{"compound": "ScPt2Zn2Ga2(0001) slab", "space_group": "R-3m", "system": "20.7 Å thin film", "method": "LDA", "calculated electronic band gap [eV]": 0.00}
{"compound": "TiAl3-type Pd3In", "method": "WC", "remark": "doubtful: the average over energy may be far from the value at the Fermi level itself, and can even change the other way", "mean density of states in a window of roughly ±0.4 eV centred on E_F [states/eV per atom]": 0.602}
{"compound": "LaYAu4", "space_group": "P4/mmm", "method": "HSE06", "mean density of states in a window of roughly ±0.2 eV centred on E_F [states/eV per atom]": 0.368}
{"compound": "NbVS5", "space_group": "P21/m", "method": "PET-OMat-S (machine-learned potential)", "remark": "doubtful: it includes the strain energy of another functional's geometry", "formation energy from the elements [eV per atom]": -0.82}
{"compound": "Ca4PdIn", "space_group": "C2/c", "system": "(001) surface, 5.6 Å film", "method": "HSE06", "work function φ [eV]": 2.76}
{"compound": "CaPb2Te3(010) slab", "space_group": "Immm", "system": "16.0 Å thin film", "method": "LDA", "VBM depth below vacuum [eV]": 4.86}
{"compound": "SrNiSi2", "space_group": "R-3m", "system": "As replacing Si (As_Si), 1/16 substitution", "method": "r2SCAN+SOC", "mean density of states in a window of roughly ±0.4 eV centred on E_F [states/eV per atom]": 0.309}
{"compound": "Mg4Bi3", "space_group": "I-43d", "method": "MGGAC", "mean density of states in a window of roughly ±0.4 eV centred on E_F [states/eV per atom]": 0.502}
{"compound": "NiSnBi(11-20) slab", "space_group": "R-3m", "system": "6.4 Å thin film", "method": "r2SCAN", "mean nearest-neighbour (NN) spacing [Å]": 2.583, "geometric slab thickness excluding atomic radii [Å]": 4.745, "minimum interatomic distance [Å]": 2.477}
{"compound": "Y5Zn2Bi", "space_group": "I4/mcm", "system": "Zr replacing Y (Zr_Y) (14-fold site), 1/20 substitution", "method": "optPBE-vdW", "remark": "doubtful: it includes the strain energy of another functional's geometry", "energy of substitution [eV]": 0.74}
{"compound": "ordered In0.625Al0.375Sb", "space_group": "Amm2", "system": "Se replacing Sb (Se_Sb) (site 4 of 6), 1/16 substitution", "method": "LDA", "energy of substitution [eV]": -0.20}
{"compound": "Nb2Co3Cu(110) slab", "space_group": "Ama2", "system": "8.5 Å thin film", "method": "PBEsol", "magnetic moment [Bohr magnetons per atom]": 0.23}
{"compound": "Cr2NbMoN4", "space_group": "P3m1", "system": "C replacing N (C_N) (next to 3 Cr and 3 Nb), 1/16 substitution", "method": "AM05", "mean density of states in a window of roughly ±0.4 eV centred on E_F [states/eV per atom]": 0.507}
{"compound": "PtBrCl2", "space_group": "C2/c", "method": "r2SCAN", "formation energy from the elements [eV per atom]": -0.54}
{"compound": "CaMgIn", "space_group": "P31m", "system": "neutral Mg on the Ca site (Mg_Ca), simulation box of 27 atoms", "method": "HSEsol", "mean density of states in a window of roughly ±0.4 eV centred on E_F [states/eV per atom]": 0.467}
{"compound": "Rb2AgAsS4", "space_group": "P-1", "system": "Cl replacing S (Cl_S) (site 3 of 4), 1/16 substitution", "method": "HSE06", "unit-cell parameter a [Å]": 6.863, "lattice parameter b [Å]": 7.205, "cell parameter along the c axis [Å]": 11.29, "avg. dopant–NN distance (2 neighbors) [Å]": 2.854, "relative change in volume per atom [%]": 1.205}
{"compound": "Ti5Ta3C4", "space_group": "R3m", "system": "Hf replacing Ti (Hf_Ti) (site 1 of 3), 1/20 substitution", "method": "r2SCAN-L", "mean density of states in a window of roughly ±0.4 eV centred on E_F [states/eV per atom]": 0.649}
{"compound": "ordered Sc5Sb1.5As1.5", "space_group": "P-62m", "system": "neutral Sc on the As site (Sc_As), simulation box of 32 atoms", "method": "PBEsol", "mean density of states in a window of roughly ±0.4 eV centred on E_F [states/eV per atom]": 0.922}
{"compound": "AsSBr", "space_group": "P21/m", "system": "2D slab, number of layers: 3", "method": "HSE06+D3", "cleaving energy [J m⁻²]": 0.18}
{"compound": "NaCoF3", "space_group": "Pnma", "lab value": "ordered moment 2.89 μB (for Co, at 4 K, by neutron diffraction, on a powder)", "method": "r2SCAN", "remark": "not the ground state", "maximum site-projected spin moment [Bohr magnetons]": 2.703}
{"compound": "In3AlAs2Sb2", "space_group": "Pmm2", "system": "neutral In on the Sb site (In_Sb) (next to 4 In), simulation box of 32 atoms", "method": "TM", "remark": "doubtful: the moment doesn't fit the electron count, so bands are partly filled on this k-mesh", "calculated energy of the lowest unoccupied state relative to the highest occupied state [eV]": 0.000}
{"compound": "Ta5WRu4", "space_group": "P4/mmm", "method": "SOGGA", "mean density of states in a window of roughly ±0.2 eV centred on E_F [states/eV per atom]": 1.016}
{"compound": "tellurium trioxide", "space_group": "C2/m", "system": "2D slab, number of layers: 3", "method": "TASK", "EA [eV]": 5.88}
{"compound": "SrMgLaIn", "space_group": "F-43m", "system": "neutral Mg on the La site (Mg_La), simulation box of 32 atoms", "method": "PBEsol", "mean density of states in a window of roughly ±0.4 eV centred on E_F [states/eV per atom]": 0.721}
{"compound": "Ca4IrO6", "space_group": "R-3c", "system": "Mo replacing Ir (Mo_Ir), 1/4 substitution", "method": "LDA", "remark": "doubtful: it includes the strain energy of another functional's geometry", "energy of substitution [eV]": -4.05}
{"compound": "hexagonal UPt3(0001) slab", "system": "9.9 Å thin film", "method": "r2SCAN", "mean density of states in a window of roughly ±0.2 eV centred on E_F [states/eV per atom]": 0.845, "spin polarization P close to the Fermi level [%]": 72.38, "maximum site-projected spin moment [Bohr magnetons]": 2.112}
{"compound": "SrRuSi2(010) slab", "space_group": "P21/m", "system": "8.1 Å thin film", "method": "HSE06", "remark": "doubtful: it includes the strain energy of another functional's geometry", "surface energy [J m⁻²]": 1.24}
{"compound": "Sr4Si3GeF4", "space_group": "Pm", "method": "HSE06", "energy relative to the composition-weighted average of SrGeF and SrSiF in their R-3m forms [meV/atom]": 2.126}
{"compound": "ScMnFe4", "space_group": "F-43m", "system": "Os replacing Fe (Os_Fe), 1/16 substitution", "method": "r2SCAN", "energy of substitution [eV]": -0.50}
{"compound": "MoNi2Si3", "space_group": "Pmc21", "system": "Fe replacing Mo (Fe_Mo), 1/4 substitution", "method": "PBEsol", "energy of substitution [eV]": 0.63}
{"compound": "cinnabar-phase cadmium telluride", "system": "Ni replacing Cd (Ni_Cd), 1/12 substitution", "method": "PBEsol+DMFT", "largest lasting magnetic moment of any d shell in the paramagnetic regime [Bohr magnetons]": 0.937, "largest instantaneous d-shell magnetic moment [Bohr magnetons]": 1.069}
{"compound": "Sc3BiTe2(001) slab", "space_group": "Immm", "system": "18.6 Å thin film", "method": "HSE06", "work function φ [eV]": 3.06}